UCo5 (R-3m): calculated and measured properties

Volume: calculated: r²SCAN 13.13 Å³/atom | expt.: 13.32 Å³/atom (diffraction)